At the rev-vdW-DF2 level, Au2Fe3 [P4/mmm] shows an electronic density of states near the Fermi level (within about 0.2 eV) of 1.036 states/eV per atom, a DOS spin polarization near E_F of -58.12 % and a highest spin magnetic moment among all atomic sites of 2.802 Bohr magnetons.
According to LAK, HgIn7 [Fm-3m] has an electronic density of states near the Fermi level (within about 0.2 eV) of 0.346 states/eV per atom.
At the BEEF-vdW level, FeRuSr2O6 [C2/m] (-0.5% strain applied along the [100] axis) shows an electronic density of states near the Fermi level (within about 0.2 eV) of 0.535 states/eV per atom and a DOS spin polarization near E_F of 56.50 %.
According to r2SCAN, Ga3AgSr [I4mm] has an electronic density of states near the Fermi level (within about 0.2 eV) of 0.325 states/eV per atom.
At the PBEsol+SOC level, Zr4NiN5 [I4/m] shows an electronic density of states near the Fermi level (within about 0.2 eV) of 0.462 states/eV per atom, a highest spin magnetic moment among all atomic sites of 1.027 Bohr magnetons and a magnitude of the largest atomic orbital magnetic moment of 0.157 Bohr magnetons.
According to HSE06+D3(BJ), gray As [R-3m] (at 1 GPa) has an electronic density of states near the Fermi level (within about 0.2 eV) of 0.037 states/eV per atom.
At the LDA level, GaZnY [Imm2] shows an electronic density of states near the Fermi level (within about 0.2 eV) of 0.641 states/eV per atom.
At the HSE06 level, RuAl2 [Fm-3m] shows an electronic density of states near the Fermi level (within about 0.2 eV) of 0.334 states/eV per atom and a Fermi-surface average of v_F of 9.700 10⁵ m/s.
According to SCAN, RhLaSi2 [Cmcm] has an electronic density of states near the Fermi level (within about 0.2 eV) of 0.502 states/eV per atom.
According to vdW-DF3-opt2, PdIn [Cmcm] has an electronic density of states near the Fermi level (within about 0.2 eV) of 0.345 states/eV per atom.
According to MS-PBEl, Cu2VGe [I4/mmm] (+2% strain applied along the [110] axis) has an electronic density of states near the Fermi level (within about 0.2 eV) of 0.796 states/eV per atom and a Fermi-surface average of v_F of 3.724 10⁵ m/s.
According to rev-vdW-DF2, ZrSnSe2Te2 [Cm] has an electronic density of states near the Fermi level (within about 0.2 eV) of 0.305 states/eV per atom.
According to TASK, PtV2S6 [C2/m] (at 6 GPa) has an electronic density of states near the Fermi level (within about 0.2 eV) of 0.148 states/eV per atom.
According to LDA, ZnCu6Ni [P4/mmm] (+1.5% equibiaxial strain in (001)) has an electronic density of states near the Fermi level (within about 0.2 eV) of 0.347 states/eV per atom.
According to LDA, RuHfGe [P-62m] has an electronic density of states near the Fermi level (within about 0.2 eV) of 0.422 states/eV per atom.
According to WC, L12 Ni3Pt (+2% equibiaxial strain in (111)) has an electronic density of states near the Fermi level (within about 0.2 eV) of 1.635 states/eV per atom, a Fermi-surface average of v_F of 2.483 10⁵ m/s, a DOS spin polarization near E_F of -63.73 %, a highest spin magnetic moment among all atomic sites of 0.728 Bohr magnetons, a magnetocrystalline anisotropy energy (positive for an easy axis) of 0.149 meV atom⁻¹ and a volumetric magnetocrystalline anisotropy K_mc (positive for easy axis, negative for easy plane) of 1.992 MJ/m³.
At the LDA (VWN) level, BaAg5 [P6/mmm] shows an electronic density of states near the Fermi level (within about 0.2 eV) of 0.511 states/eV per atom.
At the TASK level, GaIn3P4 [R-3m] (remark: doubtful) shows an electronic density of states near the Fermi level (within about 0.2 eV) of 0.435 states/eV per atom.
According to r²SCAN+SOC, NbTa2Ge2 [P4/mbm] has an electronic density of states near the Fermi level (within about 0.2 eV) of 0.573 states/eV per atom.
At the LDA (VWN) level, TaFeSr2O6 [P4/mmm] shows an electronic density of states near the Fermi level (within about 0.2 eV) of 0.271 states/eV per atom, a DOS spin polarization near E_F of -44.47 % and a highest spin magnetic moment among all atomic sites of 3.096 Bohr magnetons.
At the HISS level, Ir2Co3PtAl2 [Pmmm] shows an electronic density of states near the Fermi level (within about 0.2 eV) of 0.225 states/eV per atom, a DOS spin polarization near E_F of -20.82 % and a highest spin magnetic moment among all atomic sites of 2.188 Bohr magnetons.
According to r2SCAN, YS [F-43m] has an electronic density of states near the Fermi level (within about 0.2 eV) of 0.496 states/eV per atom, a Fermi-surface average of v_F of 5.759 10⁵ m/s and an energy relative to the rock-salt phase of 437.7 meV atom⁻¹.
At the OFR2 level, PtCu3 [Pmm2] shows an electronic density of states near the Fermi level (within about 0.2 eV) of 0.362 states/eV per atom.
According to r²SCAN+SOC, SnInCa [P63/mmc] (at 2 GPa) has an electronic density of states near the Fermi level (within about 0.2 eV) of 0.312 states/eV per atom.
At the r2SCAN level, Au4In2SbP [I4/mmm] (remark: doubtful) shows an electronic density of states near the Fermi level (within about 0.2 eV) of 0.437 states/eV per atom.
At the rev-vdW-DF2 level, Sc3Au2In [P4/mmm] shows an electronic density of states near the Fermi level (within about 0.2 eV) of 0.792 states/eV per atom.
Experiment gives unstrained PtFe3 (Pm-3m) an ordered moment of 2.7 μB (for Fe). According to r2SCAN, L12 PtFe3 (+1% equibiaxial strain in (111)) has an electronic density of states near the Fermi level (within about 0.2 eV) of 0.729 states/eV per atom, a Fermi-surface average of v_F of 3.518 10⁵ m/s, a DOS spin polarization near E_F of -69.80 %, a highest spin magnetic moment among all atomic sites of 3.041 Bohr magnetons and a half-trace of the in-plane stress tensor (compression negative) of -2.674 GPa.
Experimentally, Ga2U (P6/mmm) has an ordered moment of 3 μB (for U, neutron diffraction). At the LDA level, Ga2U [P6/mmm] (remark: doubtful: the cell's symmetry or starting geometry may have kept it from a lower structure) shows an electronic density of states near the Fermi level (within about 0.2 eV) of 1.626 states/eV per atom, a Fermi-surface average of v_F of 2.135 10⁵ m/s, a DOS spin polarization near E_F of 10.04 % and a highest spin magnetic moment among all atomic sites of 1.367 Bohr magnetons.
At the PBEsol+SOC level, GaPd2La [P63/mmc] shows an electronic density of states near the Fermi level (within about 0.2 eV) of 0.532 states/eV per atom.
At the HSE06 level, MnAsSiO [Pmma] (remark: not the ground state) shows an electronic density of states near the Fermi level (within about 0.2 eV) of 0.187 states/eV per atom, a DOS spin polarization near E_F of -11.08 % and a highest spin magnetic moment among all atomic sites of 4.215 Bohr magnetons.
According to revTPSS, Pt4SiGe3 [Pm] has an electronic density of states near the Fermi level (within about 0.2 eV) of 0.248 states/eV per atom.
At the rev-vdW-DF2 level, CdMg2GeS4 [Cm] shows an electronic density of states near the Fermi level (within about 0.2 eV) of 0.025 states/eV per atom.